hexagonal sodium phosphide by LDA → softest optical mode frequency at q = 0 (negative if unstable) 84.96 cm-1
orthorhombic Ag4AlVO6 (F222) by SevenNet-l3i5 (machine-learned potential) → softest optical mode frequency at q = 0 (negative if unstable) 29.90 cm-1
monoclinic HfZrMo2C4 (C2/m), biaxial ε∥ = -1.6%, (001) plane by MACE-MPA-0 (machine-learned potential) → average volume per atom 11.2 Å^3/atom
Al3AsSb2 (P3m1), -1.5% biaxial strain in the (11-20) plane by GGA-PBE (remark: without LO-TO splitting) → highest Γ-point phonon frequency 354 cm-1
monoclinic MnSeTe (P21/c) by PET-OMat-S (machine-learned potential) → GH 59.39 GPa, Young's modulus E in the Hill approximation 147.6 GPa
NdOCl (P4/nmm), +1.5% uniaxial strain along [100] by PET-OMat-S (machine-learned potential) → strain-induced change in total energy 1.161 meV atom⁻¹, uniaxial stress (tension positive) 1.331 GPa
trigonal SiC5 (P3m1) by rSCAN (remark: doubtful: it includes the strain energy of another functional's geometry) → ΔEf 0.41 eV atom⁻¹
hexagonal CrMoB4 (P-6m2) by GGA-PBEsol → near-Fermi-level density of states (DOS, window half-width ≈ 0.4 eV) 0.328 states/eV per atom
orthorhombic Fe3CoPd4Ni4 (Pmm2), biaxial ε∥ = -0.8%, (001) plane by MACE-MPA-0 (machine-learned potential) → strain-induced change in total energy 1.326 meV atom⁻¹, ⟨σ∥⟩ (tension positive) -2.097 GPa
hexagonal Ni2Cu3Co3 (P-6m2) by PET-OMat-S (machine-learned potential) → elastic constant C44 27.14 GPa
rhombohedral Mg5Se2Te3 (R3m) by GGA-PBE → mass density 3.515 g cm⁻³, average nearest-neighbor distance 2.682 Å, unit cell dimension a 4.453 Å, cell length c 54.67 Å, Mg-site bond length averaged over the 4 nearest neighbours 2.732 Å
hexagonal nickel(II) sulfide, initial symmetry P63mc by RPBE → calculated energy gap 0.00 eV; vs lab value: band gap 0.15 eV (hexagonal NiAs-type, low-temperature phase, single crystal, optical reflectivity)
Cu2TlSe2O10 (C2/m), +3% biaxial strain in the (001) plane, other dimensions held by GGA-PBEsol → average nearest-neighbor distance 1.780 Å, d_min(O–first shell) 1.624 Å, longest O–X distance (X = first-shell neighbor) 1.880 Å
In2GaPAs2 (Cm), +1% uniaxial strain along [001] by GGA-PBEsol (remark: doubtful: the gap is so narrow that the bands may be crossed or inverted) → calculated energy gap 0.04 eV
Fe2Co3Au3 (P-4m2) by EAM (force field) → elastic constant C44 68.90 GPa
Ga2BP3 (Imm2), -1.5% biaxial strain in the (001) plane by GGA-PBEsol (remark: without LO-TO splitting) → highest Γ-point phonon frequency 709 cm-1